DFT results

We ran DFT (r2SCAN) on wurtzite InN and found that its elastic modulus C44 is 50.94 GPa, its Poisson's ratio (Voigt–Reuss–Hill average) is 0.320, its estimated Vickers hardness (empirical correlation) is 8.587 GPa, its longitudinal wave speed cL in a polycrystal is 5.604 km s⁻¹, its transverse sound velocity vt of the polycrystalline aggregate is 2.884 km s⁻¹ and its Debye temperature from elastic constants is 384.4 K. In the lab, it shows a Vickers hardness of 11.2 GPa and a Debye temperature of 660 K (298 K). In the lab, InN (P63mc) shows a C44 of 55 GPa (film, grazing-incidence inelastic x-ray scattering).
When trigonal GaIn2AsSb2 (space group P3m1) is calculated with PET-OMat-S (machine-learned potential), the elastic modulus C44 is 19.28 GPa, the Poisson's ratio (Voigt–Reuss–Hill average) is 0.281, the estimated Vickers hardness (empirical correlation) is 3.172 GPa, the longitudinal wave speed cL in a polycrystal is 3.594 km s⁻¹, the transverse sound velocity vt of the polycrystalline aggregate is 1.985 km s⁻¹ and the Debye temperature from elastic constants is 207.3 K.
We ran SevenNet-l3i5 (machine-learned potential) on hexagonal NbTiN2 (space group P-6) and found that its elastic modulus C44 is 111.1 GPa.
We ran PET-MAD-S 1.6 (machine-learned potential) on trigonal In3NAsSb (space group P3m1) and found that its elastic modulus C44 is 21.79 GPa.
When InAl5P6 (space group P31m) is calculated with MACE-MPA-0+D3(BJ) (machine-learned potential), the elastic modulus C44 is 34.20 GPa, the Poisson's ratio (Voigt–Reuss–Hill average) is 0.312, the estimated Vickers hardness (empirical correlation) is 6.030 GPa, the longitudinal wave speed cL in a polycrystal is 7.149 km s⁻¹, the transverse sound velocity vt of the polycrystalline aggregate is 3.739 km s⁻¹ and the Debye temperature from elastic constants is 450.6 K.
We ran PET-OMat-S (machine-learned potential) on tetragonal ZrTaCoSi2 (space group I-4m2) and found that its elastic modulus C44 is 40.50 GPa.
When rhombohedral TiSiC2 (space group R3m) is calculated with MACE-MPA-0 (machine-learned potential), the elastic modulus C44 is 57.38 GPa and the Poisson's ratio (Voigt–Reuss–Hill average) is 0.334.
We ran PET-OMAD-S (machine-learned potential) on trigonal AlBN2 (space group P3m1) and found that its elastic modulus C44 is 123.3 GPa.
We ran PET-OMat-S (machine-learned potential) on rhombohedral Be3CdS3Se (space group R3m) and found that its elastic modulus C44 is 33.23 GPa, its Poisson's ratio (Voigt–Reuss–Hill average) is 0.263, its longitudinal wave speed cL in a polycrystal is 5.764 km s⁻¹, its transverse sound velocity vt of the polycrystalline aggregate is 3.267 km s⁻¹ and its Debye temperature from elastic constants is 416.0 K.
When wurtzite AlN (with the lattice vectors of GaN) is calculated with PET-MAD-S 1.6 (machine-learned potential), the elastic modulus C44 is 108.1 GPa, the Poisson's ratio (Voigt–Reuss–Hill average) is 0.172, the longitudinal wave speed cL in a polycrystal is 10.09 km s⁻¹, the transverse sound velocity vt of the polycrystalline aggregate is 6.349 km s⁻¹ and the Debye temperature from elastic constants is 925.2 K. As measured, unstrained AlN (P63mc) has a Poisson's ratio of 0.24 (ceramic, 298 K, hot-pressed), a longitudinal speed of sound of 10.72 km/s (ceramic, hot pressed, 2 um grains, 1% voids) and a transverse speed of sound of 6280 m/s (ceramic). As measured, unstrained AlN (wurtzite, P63mc) has a C44 of 120 GPa (300 K) and a Debye temperature of 962 K (for T < 300 K).
We ran MACE-MPA-0+D3(BJ) (machine-learned potential) on trigonal MgCdZnO3 (space group P3m1) and found that its elastic modulus C44 is 20.95 GPa, its Poisson's ratio (Voigt–Reuss–Hill average) is 0.379, its longitudinal wave speed cL in a polycrystal is 5.395 km s⁻¹, its transverse sound velocity vt of the polycrystalline aggregate is 2.386 km s⁻¹ and its Debye temperature from elastic constants is 337.2 K.
When rhombohedral Lu2AsBi (space group R-3m) is calculated with MACE-MPA-0 (machine-learned potential), the elastic modulus C44 is 52.08 GPa, the Poisson's ratio (Voigt–Reuss–Hill average) is 0.264, the longitudinal wave speed cL in a polycrystal is 3.380 km s⁻¹, the transverse sound velocity vt of the polycrystalline aggregate is 1.914 km s⁻¹ and the Debye temperature from elastic constants is 213.1 K.
When rhombohedral Na3Fe3PtO8 (space group R-3m) is calculated with PET-OMat-S (machine-learned potential) (remark: not the ground state), the elastic modulus C44 is 35.68 GPa, the Poisson's ratio (Voigt–Reuss–Hill average) is 0.262, the longitudinal wave speed cL in a polycrystal is 5.647 km s⁻¹, the transverse sound velocity vt of the polycrystalline aggregate is 3.207 km s⁻¹ and the Debye temperature from elastic constants is 465.2 K.
When CoF2 (space group P42/mnm) is calculated with DFT (PBEsol), the elastic modulus C44 is 37.39 GPa, the maximum atom-resolved spin moment is 2.682 μB and the Poisson's ratio (Voigt–Reuss–Hill average) is 0.360. As measured, it has an ordered moment of 2.57 μB (rutile, powder, for Co, neutron diffraction) and a Poisson's ratio of 0.347 (rutile, 298 K, Hill average from single-crystal elastic constants, ultrasonic pulse).
We ran DFT (PBEsol) on Sc5InN6 (space group P4/mmm) and found that its elastic modulus C44 is 149.7 GPa, its Poisson's ratio (Voigt–Reuss–Hill average) is 0.212, its longitudinal wave speed cL in a polycrystal is 8.848 km s⁻¹, its transverse sound velocity vt of the polycrystalline aggregate is 5.347 km s⁻¹ and its Debye temperature from elastic constants is 780.9 K.
We ran MACE-MPA-0+D3(BJ) (machine-learned potential) on rhombohedral ScGa2AlO6 (space group R3) and found that its elastic modulus C44 is 84.81 GPa, its Poisson's ratio (Voigt–Reuss–Hill average) is 0.306, its longitudinal wave speed cL in a polycrystal is 7.928 km s⁻¹, its transverse sound velocity vt of the polycrystalline aggregate is 4.191 km s⁻¹ and its Debye temperature from elastic constants is 648.2 K.
We ran PET-OMat-S (machine-learned potential) on hexagonal Hf6AlSiC4 (space group P-6m2) and found that its elastic modulus C44 is 116.7 GPa.
When rhombohedral LaBiFe2O6 (space group R3) is calculated with PET-OMat-S+D3(BJ) (machine-learned potential), the elastic modulus C44 is 65.95 GPa, the Poisson's ratio (Voigt–Reuss–Hill average) is 0.284, the longitudinal wave speed cL in a polycrystal is 5.498 km s⁻¹, the transverse sound velocity vt of the polycrystalline aggregate is 3.022 km s⁻¹ and the Debye temperature from elastic constants is 433.2 K.
We ran PET-OMat-S (machine-learned potential) on tetragonal TaWCo6 (space group P4/mmm) and found that its elastic modulus C44 is 169.2 GPa, its Poisson's ratio (Voigt–Reuss–Hill average) is 0.267, its longitudinal wave speed cL in a polycrystal is 5.665 km s⁻¹, its transverse sound velocity vt of the polycrystalline aggregate is 3.194 km s⁻¹ and its Debye temperature from elastic constants is 464.5 K.
We ran SevenNet-l3i5 (machine-learned potential) on rhombohedral InAlO3 (space group R3c) and found that its elastic modulus C44 is 83.13 GPa, its Poisson's ratio (Voigt–Reuss–Hill average) is 0.268, its longitudinal wave speed cL in a polycrystal is 6.969 km s⁻¹, its transverse sound velocity vt of the polycrystalline aggregate is 3.925 km s⁻¹ and its Debye temperature from elastic constants is 592.5 K.
We ran DFT (r2SCAN) on Ac2ZnSn (space group Fm-3m) and found that its elastic modulus C44 is 25.61 GPa, its Poisson's ratio (Voigt–Reuss–Hill average) is 0.328, its longitudinal wave speed cL in a polycrystal is 2.949 km s⁻¹, its transverse sound velocity vt of the polycrystalline aggregate is 1.491 km s⁻¹ and its Debye temperature from elastic constants is 156.1 K.
We ran DFT (PBE) on bcc Cr and found that its elastic modulus C44 is 102.2 GPa, its Poisson's ratio (Voigt–Reuss–Hill average) is 0.288, its longitudinal wave speed cL in a polycrystal is 7.582 km s⁻¹, its transverse sound velocity vt of the polycrystalline aggregate is 4.133 km s⁻¹ and its Debye temperature from elastic constants is 607.3 K. Measurements on it find a C44 of 99 GPa (bcc, 298 K), a Poisson's ratio of 0.21 (isotropic), a longitudinal speed of sound of 6850 m/s (A2 (bcc), 323 K), a transverse speed of sound of 3980 m/s (A2 (bcc), 323 K) and a Debye temperature of 630 K (bcc).
We ran MACE-MPA-0 (machine-learned potential) on TiCoPtAl (space group P4mm) and found that its elastic modulus C44 is 82.85 GPa and its Poisson's ratio (Voigt–Reuss–Hill average) is 0.388.
We ran PET-MAD-S 1.6 (machine-learned potential) on tetragonal Cu2HgTiTe4 (space group I-42m) and found that its elastic modulus C44 is 17.05 GPa, its Poisson's ratio (Voigt–Reuss–Hill average) is 0.387, its longitudinal wave speed cL in a polycrystal is 3.291 km s⁻¹, its transverse sound velocity vt of the polycrystalline aggregate is 1.413 km s⁻¹ and its Debye temperature from elastic constants is 154.7 K.
We ran DFT (PBE) on PbCdTe2 (space group R-3m) and found that its elastic modulus C44 is 19.30 GPa, its Poisson's ratio (Voigt–Reuss–Hill average) is 0.320, its longitudinal wave speed cL in a polycrystal is 2.966 km s⁻¹, its transverse sound velocity vt of the polycrystalline aggregate is 1.526 km s⁻¹ and its Debye temperature from elastic constants is 160.4 K.
We ran PET-OMat-S (machine-learned potential) on rhombohedral ordered Sc0.6In0.4N (space group R-3m) and found that its elastic modulus C44 is 83.36 GPa.
When rock-salt ZrN is calculated with DFT (PBEsol), the elastic modulus C44 is 120.3 GPa, the Poisson's ratio (Voigt–Reuss–Hill average) is 0.256, the longitudinal wave speed cL in a polycrystal is 8.062 km s⁻¹, the transverse sound velocity vt of the polycrystalline aggregate is 4.617 km s⁻¹ and the Debye temperature from elastic constants is 670.7 K. Experiment gives it a C44 of 138 GPa (rock salt), a Poisson's ratio of 0.25 and a Debye temperature of 515 K (calorimetric, heat capacity).
When Cu2ClI (space group P4mm) is calculated with MACE-MPA-0+D3(BJ) (machine-learned potential), the elastic modulus C44 is 9.47 GPa and the Poisson's ratio (Voigt–Reuss–Hill average) is 0.331.
When rhombohedral ordered Sn0.5Si0.5O2 (space group R-3m) is calculated with SevenNet-0+D3(BJ) (machine-learned potential), the elastic modulus C44 is 16.45 GPa, the Poisson's ratio (Voigt–Reuss–Hill average) is 0.385, the longitudinal wave speed cL in a polycrystal is 7.162 km s⁻¹, the transverse sound velocity vt of the polycrystalline aggregate is 3.098 km s⁻¹ and the Debye temperature from elastic constants is 370.0 K.
When Ge7Si (space group P3m1) is calculated with PET-OMAD-S (machine-learned potential), the elastic modulus C44 is 37.01 GPa, the Poisson's ratio (Voigt–Reuss–Hill average) is 0.244, the estimated Vickers hardness (empirical correlation) is 6.338 GPa, the longitudinal wave speed cL in a polycrystal is 4.990 km s⁻¹, the transverse sound velocity vt of the polycrystalline aggregate is 2.903 km s⁻¹ and the Debye temperature from elastic constants is 340.4 K.
We ran PET-OMAD-S (machine-learned potential) on rhombohedral ordered Sc0.8In0.2N (space group R-3m) and found that its elastic modulus C44 is 110.1 GPa.
We ran PET-OMAD-S (machine-learned potential) on rhombohedral CsGeBr3 (space group R3m) and found that its elastic modulus C44 is 10.88 GPa, its Poisson's ratio (Voigt–Reuss–Hill average) is 0.220, its longitudinal wave speed cL in a polycrystal is 2.424 km s⁻¹, its transverse sound velocity vt of the polycrystalline aggregate is 1.452 km s⁻¹ and its Debye temperature from elastic constants is 148.4 K.